MS2 gives tetragonal lithium peroxide (P42/mnm, #136) a volume of 9.6 Å³ per atom. As measured, LiO (P63/mmc) has a volume of 8.37 Å³/atom (diffraction).
TM predicts that rhombohedral Ta2GaB (R3m, #160) (on the lattice of Ta2GaC) has a density of states within about 0.2 eV of the Fermi level of 0.287 states/eV per atom and a mean Fermi velocity of 5.404 10⁵ m/s.
GAM predicts that NiCuPb2 (P-3m1) has a volume of 22.2 Å³ per atom.
r²SCAN predicts that monoclinic In6PSb2As3 (C2, #5) has a formation energy of -0.32 eV per atom.
SevenNet-l3i5 (machine-learned potential) gives KCu2VO4 (I-42m) (remark: without LO-TO splitting) a highest zone-center phonon of 715 cm⁻¹.
OFR2 predicts that orthorhombic lanthanum monogermanide (Pnma, #62) (remark: doubtful: it includes the strain energy of another functional's geometry) has a formation energy of -0.91 eV per atom.
GGA-PBEsol gives orthorhombic Sc3HfAl2Rh6 (Immm, #71) a density of states within about 0.4 eV of the Fermi level of 0.403 states/eV per atom, a shear modulus (Hill average) of 65.78 GPa, a Young's modulus (Hill average) of 175.7 GPa, a highest zone-centre vibration of the computed cell of 303.5 cm⁻¹, an energy of mixing from ScHfRh2 and ScAlRh2 in the Fm-3m structure of 11.27 meV/atom and a Poisson's ratio (Hill average) of 0.336.
HSE06 gives tetragonal Hf3TaCN3 (P4/mmm, #123) a volume of 11.4 Å³ per atom.